Hf2Zr3N6 (C2/m), compare: mixture by RPBE against the same mixture → energy in RPBE above the mixture of its competing phases 15 meV per atom
BaMg3SiN4 (P-1) by r2SCAN → bulk modulus 101 GPa
Ra4Sr2Bi2O11 (I4/mmm) by r2SCAN → formation energy -2.26 eV/atom
Zr2Mn3P (P63/mmc), double counting: fixed, kelvin: 600 by PBEsol+DMFT at 600 K with a fixed double counting → magnetic ions' share of the states at the poorer edge of the gap by DMFT, taken as 0 if there is no gap or a wide band sets it 0.0 %
AuNa<sub>3</sub>P<sub>2</sub> (No. 2) by PBE → density 3.51 g/cm³, energy above competing phases 98 meV/atom, cohesive energy 2.58 eV/atom, states at Fermi level 0.06 per eV per atom
As4S4 (C2/c) by r2SCAN+D4 → density 3.50 g/cm³, energy above competing phases -7 meV/atom; vs experiment: As4S4 (realgar, P21/c): density = 3.59 g/cm³ (X-ray cell)
HfIrPtSn (No. 194) by r2SCAN → density 15.70 g/cm³, energy above competing phases 143 meV/atom, cohesive energy 6.30 eV/atom, states at Fermi level 0.61 per eV per atom
F<sub>8</sub>IrPd (No. 90) by PBE → net magnetic moment 0.01 μB/atom
Na<sub>4</sub>P<sub>2</sub>S<sub>7</sub> (No. 5) by HSE06 → calculated least direct gap 3.84 eV
H<sub>8</sub>OsSr (No. 68) by PBE → calculated least direct gap 3.82 eV
ordered BaAs<sub>0.5</sub>P<sub>2.5</sub> (No. 8) by r2SCAN → net magnetic moment 0.00 μB/atom
Ca<sub>2</sub>Fe<sub>2</sub>MnO<sub>8</sub> (No. 5) by r2SCAN+U → largest atomic moment 3.87 μB, magnetisation 0.00 T, lead of parallel spins over the best other order -33 meV per magnetic atom
GaIrNb (No. 216) by r2SCAN → density 10.87 g/cm³, energy above competing phases 48 meV/atom, cohesive energy 5.98 eV/atom, states at Fermi level 1.46 per eV per atom
I<sub>3</sub>S<sub>3</sub>SbY<sub>2</sub> (No. 11) by r2SCAN+D4 → calculated band gap 1.98 eV
BiCs (No. 76) by PBE → formation energy -0.36 eV/atom
B<sub>4</sub>ScV (No. 65) by r2SCAN → formation energy -0.80 eV/atom
CsCu<sub>3</sub>Se<sub>2</sub> (No. 164) by r2SCAN, of the electrons alone, at long wavelengths → refractive index 2.247, birefringence 0.448
C<sub>2</sub>Li<sub>5</sub>Nd<sub>3</sub> (No. 123) by r2SCAN+rVV10 → volume 23.4 Å³/atom
NaFe2O4 (P2/m) by r2SCAN → density 4.10 g/cm³, energy above competing phases 50 meV/atom, cohesive energy 4.71 eV/atom
NiPtAl4 (R-3m) by r2SCAN → density 6.24 g/cm³, energy above competing phases 52 meV/atom, cohesive energy 4.82 eV/atom, states at Fermi level 0.38 per eV per atom
BBeNi (No. 216) by PBE → shear modulus 86 GPa, Young's modulus 225 GPa
Au4BrCl3 (Pmm2), compare: mixture by LDA → volume in LDA 23.89 Å³ per atom, formation energy in LDA -0.192 eV per atom
BaUSb3 (I4/mmm) by PBE → formation energy -0.34 eV/atom
AlNi<sub>2</sub>O<sub>4</sub> (No. 227) by r2SCAN → formation energy -1.86 eV/atom
ordered BeI<sub>1.5</sub>Br<sub>0.5</sub> (No. 17) by r2SCAN+rVV10 → shear modulus 12 GPa, Young's modulus 29 GPa
Ag<sub>3</sub>AsS<sub>3</sub> (No. 161) by r2SCAN+rVV10 → net magnetic moment 0.00 μB/atom
B<sub>8</sub>MoTi (No. 47) by r2SCAN → net magnetic moment 0.00 μB/atom
BiF<sub>6</sub>Li<sub>3</sub> (No. 2), gap: HSE06, wavelength: 589, thickness: 500 by r2SCAN with independent particles and HSE06's gap, where absorption reaches 1 per μm (remark: by direct transitions alone, 0.29 eV above the indirect gap) → photon energy at which absorption reaches 1 per μm 6.95 eV
Mn4Si3C (#215) by r2SCAN → formation energy 0.52 eV/atom
CrTaO4 (I41md) by a test of r2SCAN+U's magnetic order (no splitting calculated) → mean altermagnetic splitting in HSE06 0.000 eV
Ga<sub>5</sub>NiU (No. 123) by r2SCAN → density 8.86 g/cm³, energy above competing phases -17 meV/atom, cohesive energy 3.88 eV/atom, states at Fermi level 0.48 per eV per atom
PrFeO3 (I4/mmm) by r2SCAN → formation energy -2.66 eV/atom; vs experiment: PrFeO3 (Pnma): formation enthalpy = -1365 kJ/mol (compiled experimental thermochemistry)